lead sesquioxide [P2_1/c] by r2SCAN+rVV10 -> volume 15.3 Å³ per atom [experimental value: volume 15.28 Å³/atom (diffraction)]